According to PBEsol, orthorhombic Sr2PbO4 [Pbam] has a theoretical E_gap of 1.47 eV. As measured, it has an optical gap of 1.75 eV (roughly, at room temperature, by diffuse reflectance, on a powder).